Calculated properties

Task: estimate the PBEsol result for orthorhombic Ag2GeTe2S (Cmc2_1) (at 3 gigapascals).
Answer: computed electronic band gap 0.00 eV

Task: estimate the rVV10 result for monoclinic W3S5Te (Cm).
Answer: unit-cell edge length a 5.661 Å, b-axis length 9.801 Å, unit-cell edge length c 6.771 Å, calculated density 7.706 g cm⁻³, average nearest-neighbor distance 2.475 Å and ∠(a, c) of the conventional cell 105.6 °

Q: What does PET-OMat-S (machine-learned potential) give for monoclinic Ga3AlSeS5 (Cm)?
A: The Debye characteristic temperature from elastic data is 284.1 K.

Task: estimate the HISS result for trigonal SnHfS2Se2 (P3m1).
Answer: computed electronic band gap 1.53 eV

Q: What does MACE-MPA-0 (machine-learned potential) give for tetragonal Y2CuZnAs2O2 (P-4m2)?
A: The volume is 16.7 Å³/atom.

Q: What does PET-MAD-S 1.6 (machine-learned potential) give for monoclinic RbPBr6 (C2/m) (remark: doubtful: it relaxed to a cell whose proportions differ from the given one's by over 8%)?
A: The shear modulus (VRH average) is 3.83 GPa, the Hill-averaged Young's modulus is 10.24 GPa, the ν (Hill average) is 0.338, the isotropic aggregate VP is 2.081 km s⁻¹, the shear sound speed (polycrystalline) is 1.029 km s⁻¹ and the Debye characteristic temperature from elastic data is 105.9 K.

Q: What does PET-MAD-S 1.6 (machine-learned potential) give for TiSiO4 (Cmmm) (remark: without LO-TO splitting)?
A: The highest Γ-point phonon frequency is 867 cm⁻¹.

Q: What does r2SCAN give for rhombohedral KNbSe3 (R-3)?
A: The calculated density is 4.192 g cm⁻³, the average nearest-neighbor distance is 2.664 Å, the unit-cell edge length a is 6.940 Å, the unit-cell edge length c is 21.02 Å and the average of the 2 shortest interatomic distances from the Se site is 2.593 Å.

Task: estimate the LAK result for ReOs7 (P-6m2) (remark: doubtful: it includes the strain energy of another functional's geometry).
Answer: mixing enthalpy (reference states: Re and Os, both in space group P63/mmc) -52.01 meV/atom

Task: estimate the r²SCANh result for trigonal AgRhS2 (P-3m1).
Answer: computed electronic band gap 0.94 eV

Task: estimate the r²SCAN+D3(BJ) result for HfPt2S2Se4 (C2/m).
Answer: hole effective mass (harmonic mean over directions) 0.847 m_0

Task: estimate the HSE06 result for tetragonal Ge2Si (I4_1/amd) (+2% biaxial strain parallel to (110), zero out-of-plane strain).
Answer: computed electronic band gap 0.93 eV

Q: What does r2SCAN give for tetragonal MgCuZnCdSe4 (I-4)?
A: The volume is 24.4 Å³/atom.

Q: What does PBEsol give for orthorhombic WSO2 (Cmmm)?
A: The volume is 18.2 Å³/atom.

Q: What does EV93 give for rhombohedral YSc2AlN4 (R3m)?
A: The hole effective mass (harmonic mean over directions) is 0.429 m_0.

Task: estimate the HSE06 result for β-SrCN2 (at 4 gigapascals).
Answer: computed electronic band gap 4.53 eV

Q: What does HSE06+BSE give for trigonal MgZn2S3 (P3m1) (at 0.5 gigapascals)?
A: The refractive index at 589 nm including excitonic effects is 2.472.

Task: estimate the PBEsol result for orthorhombic TaNbN2 (Pmm2).
Answer: softest optical mode frequency at q = 0 (negative if unstable) 208.8 cm⁻¹

Q: What does mBEEF give for tetragonal HfCoGe2 (P4/nmm)?
A: The DOS near EF (about ±0.2 eV) is 0.411 states/eV per atom.

Q: What does PET-OMAD-S (machine-learned potential) give for monoclinic BaSr5Ga6 (Cm)?
A: The incompressibility is 26 GPa.

Task: estimate the PBEsol result for chalcostibite CuSbS2 (Pnma) (+3% strain applied along the [100] axis) (remark: without LO-TO splitting).
Answer: highest Γ-point phonon frequency 337 cm⁻¹
As measured, CuSbS2 (orthorhombic chalcostibite, Pnma) has a highest zone-centre phonon of 332 cm⁻¹ (film, Raman spectroscopy).

Q: What does vdW-DF2 give for rhombohedral La3Au3SbP2H3 (R3) (in the unit cell of La3Au3SbAs2H3)?
A: The computed electronic band gap is 0.90 eV.

Task: estimate the PBEsol result for rhombohedral Rb3YCl6 (R-3).
Answer: static dielectric constant κ 6.1

Q: What does PET-OMat-S (machine-learned potential) give for tetragonal LaAgGa2Al (I-4m2)?
A: The incompressibility is 74 GPa.